First-principles data

[PBEsol] ordered InP₀.₅As₀.₅ (I-42d), (110) surface plane, thickness t = 8.5 Å: CBM depth below vacuum = 4.02 eV
[SevenNet-l3i5 (machine-learned potential)] Ti₃NbSi₈ (Cm), Mn dopant on a Ti site (Mn_Ti) (site 1 of 2), 1 out of 6: energy of substitution = 1.33 eV
[HSE06@PBE] WSSe (Cm), two-dimensional crystal, 2L: calculated VBM–CBM gap = 1.79 eV; vs experimental value: WSSe (P3m1): optical gap = 1.9 eV (film, 1 layer, 0 K, photoluminescence)
[r2SCAN+D3(BJ)] ReGe₂ (C2/m), (100) surface plane, thickness t = 4.0 Å: work function φ = 4.61 eV
[PBEsol] Cu (Fm-3m), (111) surface, 4.1 Å film: average nearest-neighbor distance ⟨dNN⟩ = 2.506 Å, z_max − z_min of the slab's atomic positions = 2.039 Å, min. internuclear distance = 2.506 Å
[PBEsol] MgScGaO₄ (R3m), Au dopant on a Mg site (Au_Mg), 1 out of 4: energy of substitution = 7.39 eV
[LDA] ordered Zn₀.₇₅Cd₀.₂₅Cl₂ (R-3m), two-dimensional crystal, 2L: cleavage energy = 0.17 J m⁻²
[r²SCAN] Li3AlGa2S3Se3 (Cm), (010) surface, 5.5 Å film: average nearest-neighbor distance ⟨dNN⟩ = 2.354 Å, z_max − z_min of the slab's atomic positions = 3.962 Å, min. internuclear distance = 2.217 Å
[PBE] In4AsP3 (P-43m): highest Γ-point phonon frequency of the simulation cell = 297.1 cm⁻¹, enthalpy of mixing ΔH_mix from the F-43m end members InP and InAs = 5.572 meV per atom
[PBEsol] Pb₃SeTe₂ (I4/mmm), (110) surface plane, thickness t = 9.5 Å: surface energy per unit area = 0.26 J m⁻²
[PBE] rocksalt GaN (Fm-3m), (001) surface plane, thickness t = 6.4 Å: surface energy per unit area = 0.83 J m⁻²
[PBE] TiCrH (Amm2): incompressibility = 166 GPa
[HSE06] TiSnSeS₃, two-dimensional crystal (remark: doubtful: the step to a band edge, which was taken from another method's bands, may not hold here): calculated VBM–CBM gap = 0.00 eV
[r²SCAN] CoPd (P-6m2), (11-20) surface plane, thickness t = 8.0 Å: density of states N(E) averaged over approximately EF ± 0.2 eV = 0.847 states/eV per atom, spin polarization P close to the Fermi level = -72.43 %, highest spin magnetic moment among all atomic sites = 2.234 μB
[PBEsol] Pb₂MoO₅ (C2/m): hole effective mass mh* harmonically averaged over directions = 2.476 m_0
[PBEsol] InAlBN₃ (Cm), Si dopant on a N site (Si_N) (site 1 of 6), dopant: Si, 5.56%: mean dopant–neighbour distance over the 4 closest atoms = 2.496 Å, relative change in volume per atom = 7.920 %
[PBE] PdTeSe (P3m1), (11-20) surface plane, thickness t = 7.8 Å: work function φ = 4.67 eV
[PBE+D3(BJ)] NbWS2Se2 (P3m1), neutral W vacancy, 24-atom cell, from the pure elements: E_form = 5.20 eV
[PBEsol] ScZnInO₄ (R3m): static k value = 13.6
[PBEsol] Fe, film with its surfaces parallel to the (0001) planes, thickness ~10 Å, Cu replacing the outermost Fe atoms (remark: doubtful): average nearest-neighbor distance ⟨dNN⟩ = 2.369 Å, height difference Δz between the highest and lowest atoms = 7.916 Å, distance from a substituent to the closest unsubstituted atom of the slab = 2.521 Å
[PET-OMat-S (machine-learned potential)] ordered Ge₁.₅Si₁.₅N₄ (R-3m): modulus of rigidity (Hill average) = 199.6 GPa, polycrystalline Young's modulus (Hill) = 473.4 GPa, elastic constant C11 = 560.9 GPa, elastic constant C12 = 120.8 GPa, elastic constant C13 = 73.70 GPa, elastic constant C33 = 602.7 GPa
[rSCAN] Rh₂S₃, film with its surfaces parallel to the (0001) planes, thickness ~8 Å, Al replacing the outermost Rh atoms: IP = 6.47 eV
[PBE] ordered Zn₀.₇₅Cd₀.₂₅Te₀.₅Se₀.₅ (Fmm2): volumetric mass density = 5.353 g/cm^3, average nearest-neighbor distance ⟨dNN⟩ = 2.576 Å, lattice parameter a = 8.588 Å, unit-cell edge length b = 8.622 Å, lattice constant c = 12.09 Å, mean bond length at the Cd site for 4-fold coordination = 2.757 Å
[r²SCAN] ZrMoN₂ (P-6m2), (11-20) surface plane, thickness t = 7.4 Å: surface energy per unit area = 1.82 J m⁻²
[rev-vdW-DF2] ordered GeS₀.₅Se₀.₅ (Pmc2₁), two-dimensional crystal, 2L: average nearest-neighbor distance ⟨dNN⟩ = 2.478 Å, height difference Δz between the highest and lowest atoms = 7.987 Å, average layer spacing d_avg = 5.364 Å
[PET-OMAD-S (machine-learned potential)] Si (C2/m): cell volume per atom = 20.8 A^3/atom; vs experimental value: Si (Fd-3m): volume = 20.02 Å³/atom (diffraction)
[PBE] ordered GeTe₀.₇₅S₀.₂₅, two-dimensional crystal: ΔE_mix vs. isostructural 2D GeS and 2D GeTe = 14.79 meV per atom
[rev-vdW-DF2] Ta₂PdS₆ (C2/m): lattice parameter a = 11.84 Å, unit-cell edge length b = 3.265 Å, lattice constant c = 9.971 Å, volumetric mass density = 6.315 g/cm^3, average nearest-neighbor distance ⟨dNN⟩ = 2.411 Å, conventional-cell β = 115.7 deg; vs experimental value: a = 11.787, b = 3.272, c = 9.971 Å (diffraction, on the paper's own axes)
[PW91] ordered CdTe₀.₅Se₀.₅ (P-4m2): highest Γ-point phonon frequency of the simulation cell = 161.8 cm⁻¹
[HSE06+D4] ordered Cd₀.₇₅Zn₀.₂₅Se₀.₅Te₀.₅ (P3m1): calculated widest gap in the density of states around EF = 0.932 eV, calculated gap between the highest occupied and lowest unoccupied levels = 0.932 eV
[PBE] Mn3Ir (P63/mmc): enthalpy of formation = -0.17 eV atom⁻¹
[PET-OMat-S (machine-learned potential)] ordered TaAs₀.₅P₀.₅ (Imm2), Se dopant on a P site (Se_P), 1 out of 9: energy of substitution = 0.99 eV